monoclinic Cu2CdSiSeS3 in Cm, No. 8 | HSE06 | computed direct gap Eg^dir 2.10 eV | bandgap calculated with spin–orbit coupling (SOC) 2.08 eV
monoclinic LaP2 in Cc, No. 9 | HSE06 | computed direct gap Eg^dir 1.31 eV
LaAlGe2O7 in P21/c | HSE06 | computed direct gap Eg^dir 5.66 eV
wurtzite BP | HSE06 | computed direct gap Eg^dir 3.62 eV | mass per unit volume 3.00 g/cc | signed distance to the hull of all other phases (positive above) 13 meV atom⁻¹; vs expt.: BP (F-43m): smallest direct gap = 4.25 eV (film, photo- and electroreflectance); BP (cubic, F-43m): density = 2.97 g/cm³
Ba2Cu2HfS5 in C2/m | HSE06 | computed direct gap Eg^dir 1.43 eV | bandgap calculated with spin–orbit coupling (SOC) 1.14 eV | mass per unit volume 5.48 g/cc | signed distance to the hull of all other phases (positive above) -25 meV atom⁻¹
rhombohedral Mg3MoO6 in R3, No. 146 | HSE06 | computed direct gap Eg^dir 4.03 eV
orthorhombic perovskite CaTaO2N | HSE06 | computed direct gap Eg^dir 1.87 eV; vs expt.: band gap = 2.4 eV (orthorhombic perovskite, powder, diffuse reflectance)
rhombohedral Mg2GaSbO6 in R3, No. 146 | HSE06 | computed direct gap Eg^dir 4.61 eV
hexagonal KSnAs in P63mc, No. 186 | HSE06 | computed direct gap Eg^dir 0.83 eV | bandgap calculated with spin–orbit coupling (SOC) 0.76 eV; vs expt.: optical gap = 0.65 eV (from a Tauc plot for an indirect gap, at an unstated temperature, by diffuse reflectance)
wolframite InNbO4 | HSE06 | computed direct gap Eg^dir 4.95 eV
rhombohedral KNbO3 in R3m, No. 160 | HSE06 | computed direct gap Eg^dir 4.62 eV
zinc-blende GaSb | r²SCAN+rVV10 | computed direct gap Eg^dir 0.52 eV; vs expt.: band gap = 0.81 eV (zinc blende, 0 K, low-temperature photoluminescence)